Calculated properties

- Cl2CuLi (C2/m, No. 12): r²SCAN+rVV10 computed energy gap 3.27 eV
- GeLi2S4Zn (I-4, No. 82): HSE06 computed energy gap 3.94 eV; vs measured: GeLi2S4Zn (β, monoclinic, Pc): band gap 3.49 eV
- As2NaPtRb (Pbcm, No. 57): HSE06 computed energy gap 1.64 eV
- AsLaSrTe (R3m, No. 160): HSE06 computed energy gap 1.32 eV
- Al2SiO5 (P21/m): r2SCAN computed energy gap 5.80 eV; vs measured: Al2SiO5 (Pnma): band gap 9.1 eV (single crystal, XPS valence edge plus core-level electron energy loss onset)
- Al3Cs2F13Rb2 (P4/mmm, No. 123): r2SCAN computed energy gap 6.80 eV
- Al2IrLa (Cmcm, No. 63): r2SCAN computed energy gap 0.00 eV
- Ba2ClSb (Fm-3m, No. 225): HSE06 computed energy gap 1.76 eV
- Cl5Cs9I4 (I4/mmm, No. 139): PBE computed energy gap 3.84 eV
- CdMgP4Si2 (Pc, No. 7): HSE06 computed energy gap 2.35 eV
- F3Ga2O4P (R3, No. 146): HSE06 computed energy gap 5.58 eV
- KBiTe2 (R-3m): HSE06 with spin-orbit coupling computed energy gap 0.82 eV